| crystal | symmetry | system | theory | remark | result | observed |
|---|---|---|---|---|---|---|
| Sc2CI2 | P-3m1 | - | r²SCAN+D4 | - | bulk elastic modulus 40 GPa | - |
| rhombohedral AcAlF6 | R-3 | - | HSE06 | - | calculated min. direct gap 10.02 eV | - |
| triclinic Mg13Mn17O48 | P-1 | - | r²SCAN+U | - | mean atomic volume 10.2 Å³/atom | - |
| orthorhombic In8Ga3N11 | Cmc21 | - | DD-RSH-CAM with spin-orbit coupling | - | calculated Eg^dir − Eg (DD-RSH-CAM) 0.00 eV | - |
| BaSi2-type SrGe2 | - | - | r²SCAN+rVV10 | - | mean surface energy of the equilibrium morphology 0.68 J/m2; area fraction of the dominant facet family in the Wulff shape 24 %; particle flatness (Wulff model) 1; elongation of the Wulff polyhedron 1.02; sphericity (Wulff construction) 0.96; formation energy E_f of 5 nm NPs -0.428 eV/atom | - |
| triclinic K7YIrTa7O24 | P1 | - | r²SCANh | - | calculated band gap Eg 2.10 eV | - |
| Rh2CoSb | I4/mmm | - | r²SCAN | - | highest magnetic moment on any atom 2.05 Bohr magnetons; magnetic polarization J 0.45 T; Fermi-level spin polarization magnitude 29 %; energy change from FM to the most stable non-FM ordering 59 meV per magnetic atom | ordered moment = 2.24 μB (tetragonal D022 Heusler, single crystal, for Co, 10 K, single-crystal neutron diffraction), saturation moment per atom = 0.65 μB (tetragonal D0_22 Heusler, single crystal, 2 K, magnetometry) |
| cubic Hf32C31 | Pm-3m | - | r²SCAN | - | mean atomic volume 12.7 Å³/atom | - |
| monoclinic Ba12Ru2O15 | C2/m | - | r²SCAN | - | mean atomic volume 19.2 Å³/atom | - |
| tetragonal NiSc2O4 | P4122 | neutral vacancy on the O sublattice (V_O) | r²SCAN+U | - | ΔM_tot per vacancy 0.00 Bohr magnetons | - |
| MoAg55Al8 | P4/mmm | - | revTPSS | - | mass per unit volume 9.86 g/cc; electronic density of states at the Fermi level N(EF) 0.29 per eV per atom | - |
| monoclinic KSrCaNF2 | P21/m | - | r²SCAN | - | bulk elastic modulus 53 GPa | - |
| monoclinic Hf2TiO6 | Cc | - | r²SCAN | - | ΔHf -3.60 eV/atom | - |
| monoclinic Ba3YIn2O4 | P21/m | - | PBEsol | - | magnetic moment per atom 0.00 Bohr magnetons per atom | - |
| hexagonal Hf2PS2 | P63/mmc | - | r²SCAN+rVV10 | - | mean atomic volume 20.7 Å³/atom | - |
| tetragonal CsSc4SiO2Te2 | P4/mmm | - | r²SCAN | - | mass per unit volume 4.46 g/cc; decomposition energy (negative if stable) 79 meV/atom; energy of cohesion 5.17 eV/atom; electronic density of states at the Fermi level N(EF) 0.27 per eV per atom | - |
| orthorhombic In3BO6 | Pnma | - | HSE06 | - | calculated min. direct gap 3.35 eV; calculated band gap including spin-orbit coupling 3.20 eV | - |
| Pt2PbTe | Pmmn | - | r²SCAN | - | calculated band gap Eg 0.00 eV | - |
| orthorhombic Sc2NiGe6 | Cmce | - | BEEF-vdW | - | magnetic moment per atom 0.00 Bohr magnetons per atom | - |
| trigonal LiMgGeSe3 | P-31m | - | HSE06 | - | calculated band gap Eg 2.58 eV | - |
| NdRh6Sb4 | P-6m2 | (20-21) surface | RPBE | - | Ead of O using RPBE -0.33 eV; RPBE Ead(CO) -2.22 eV; RPBE ΔΔE_ads (O − CO) 1.89 eV | - |
| trigonal Ni2CuAl3 | P-3m1 | - | r²SCAN | - | mass per unit volume 6.00 g/cc; decomposition energy (negative if stable) 10 meV/atom; energy of cohesion 4.54 eV/atom; electronic density of states at the Fermi level N(EF) 0.25 per eV per atom | - |
| rhombohedral Sn5As6 | R-3m | non-spin-polarized | r²SCAN | - | mean atomic volume 24.4 Å³/atom | - |
| hexagonal MgCrO4 | P63mc | - | HSE06 | - | calculated band gap Eg 3.92 eV | - |
| trigonal SrBi2O6 | P-31m | (0001) face | r²SCAN | perhaps lowered by a distortion | γ_surf 1.48 J/m2 | - |
| K6MgTa2(PO4)6 | P-3 | - | r²SCAN+rVV10 | - | mass per unit volume 3.35 g/cc; decomposition energy (negative if stable) 8 meV/atom; energy of cohesion 5.57 eV/atom | - |
| cubic Na3Ga2(PO4)3 | Ia-3d | - | r²SCAN | - | magnetic moment per atom 0.00 Bohr magnetons per atom | - |
| tetragonal Ca5Au2Sb | I4/mcm | - | r²SCAN | - | mass per unit volume 5.15 g/cc; decomposition energy (negative if stable) 27 meV/atom; energy of cohesion 3.32 eV/atom; electronic density of states at the Fermi level N(EF) 0.48 per eV per atom | - |
| orthorhombic GaAsO4 | Pnma | - | HSE06 | - | magnetic moment per atom 0.00 Bohr magnetons per atom | - |
| tetragonal Y2W2O7 | I41/a | - | r²SCAN+U | - | shear modulus of elasticity 90 GPa; tensile modulus 236 GPa | - |
| tetragonal ZnNi(CN)4 | P42/mcm | - | HSE06 | - | calculated band gap Eg 5.27 eV | - |
| rhombohedral Ta3Au2C2 | R-3m | - | r²SCAN | - | r2SCAN full-QHA average linear CTE at 300 K 8.1 ×10⁻⁶ K⁻¹; absolute ratio of negative- to positive-Grüneisen mode contributions to thermal expansion at 300 K, calculated with r²SCAN 0.00 %; minimum eigenvalue of the thermal expansion tensor at T = 300 K calculated with r2SCAN 2.3 ×10⁻⁶ K⁻¹; highest linear thermal expansivity over all directions at 300 K from r2SCAN 17.9 ×10⁻⁶ K⁻¹ | - |